Simulation summary

Formula, Space group, Theory, Remark, Result, experiment
Rb3Bi3Te2SSe3, Cm, r2SCAN meta-GGA, -, min. optical phonon freq. at Γ (imag. as negative) 32.83 1/cm, -
InNbCu4, F-43m, SCAN, -, average DOS within approximately ±0.2 eV of the Fermi level 0.439 states/eV per atom; spin polarisation near the Fermi level 76.85 %; highest spin moment of any atom 1.320 Bohr magnetons, -
HfSiO4 (hafnium orthosilicate), P-42_1m, PET-OMAD-S (machine-learned potential), -, average volume per atom 10.0 Å³ per atom, HfSiO4 (I41/amd): volume 10.73 Å³/atom (diffraction)
CsRb3H4Po4, Imm2, DFT (PBEsol), without LO-TO splitting, highest optical phonon frequency at Γ 3966 1/cm, -